With r²SCAN+rVV10, we obtain for L12 ZrAl3 [Pm-3m] a ΔEf of -0.5 eV atom⁻¹. As measured, ZrAl3 (I4/mmm) has a formation enthalpy of -196 kJ/mol (Knudsen effusion). With DFT-PBEsol, we obtain for V2Nb3N5 [P-6m2, hexagonal] (remark: doubtful) a bulk resistivity at room temperature of 31 μΩ cm.